Calculated properties

orthorhombic Cd2ZnTe3 (cadmium zinc telluride) (Imm2) (-2% biaxial strain parallel to (010)) was studied in bond-order (force field), where its energy relative to the unstrained cell equals 6.271 meV/atom and its mean in-plane stress, positive in tension equals -1.616 GPa.

orthorhombic Sb3O7F (Cmmm) (-1% biaxial strain parallel to (010)) was studied in DFT (PBEsol), where its density of states within about 0.4 eV of the Fermi level equals 0.077 states/eV per atom.

Within rev-vdW-DF2, FeSbS2Te2 (P-6m2) is found to have a net magnetic moment of 0.22 μB per atom.

VNiSi (F-43m) (+3% biaxial strain in the (111) plane) was studied in MACE-MPA-0 (machine-learned potential), where its volume equals 14.2 Å³ per atom.

Within DFT (PBE), orthorhombic KBiHf2O6 (potassium bismuth hafnium oxide) (Pmm2) is found to have a density of 8.098 g/cm³, a mean distance to the nearest neighbour of 2.155 Å, a lattice constant a of 4.119 Å, a lattice constant b of 8.343 Å, a lattice constant c of 4.183 Å and a mean distance from the Bi site to its 4 nearest neighbours of 2.337 Å.

Within PBE+SOC, WC-type niobium mononitride (P-6m2) (sheared by +2.25% between the [0001] and [1-100] axes) is found to have a density of states within about 0.2 eV of the Fermi level of 0.118 states/eV per atom.

tetragonal CaTiB4C4 (P4/m) was studied in DFT (PBEsol), where its volume equals 9.1 Å³ per atom.

Within DFT-LDA, orthorhombic ScPb2NbO6 (scandium lead niobium oxide) (Pmm2) (-0.8% [010] uniaxial strain) is found to have a volume of 13.2 Å³ per atom.

Within r2SCAN meta-GGA, orthorhombic WTiO4 (tungsten titanium oxide) (Pmn21) (+2% biaxial strain parallel to (001)) is found to have a lattice constant a of 2.912 Å, a lattice constant b of 9.741 Å, a lattice constant c of 4.657 Å, a density of 7.434 g/cm³, a mean distance to the nearest neighbour of 1.952 Å and a shortest distance from Ti to its first shell of neighbours of 1.910 Å.

Within DFT (PBE), TaTiSi2 (Cmmm) is found to have a shear modulus (Hill average) of 72.96 GPa and a Young's modulus (Hill average) of 188.8 GPa.

Within PBE+D3(BJ), trigonal ordered TlGaS0.5Se1.5 (P3m1) (remark: without LO-TO splitting) is found to have a highest zone-center phonon frequency of 267 cm⁻¹.

monoclinic V4CdO8 (vanadium cadmium oxide) (C2/m) was studied in PBE+U, where its largest spin moment on one atom equals 1.870 μB.

Within DFT (PBE), wurtzite cadmium(II) telluride (+1.5% [1-100] uniaxial strain) is found to have a volume of 36.7 Å³ per atom. Experimentally, unstrained CdTe (F-43m) has a volume of 34.01 Å³/atom (diffraction).

tetragonal V2CrFe intermetallic (P4/mmm) was studied in DFT (PBEsol), where its density of states within about 0.2 eV of the Fermi level equals 0.637 states/eV per atom and its mean Fermi velocity equals 2.429 10⁵ m/s.

AlTaO4 (P-4m2) was studied in revTPSS (remark: doubtful: it includes the strain energy of another functional's geometry), where its formation energy equals -2.72 eV per atom.

Within PBE0, tetragonal Pb3SnTe4 (lead tin telluride) (P4/mmm) is found to have a computed smallest direct gap of 1.286 eV.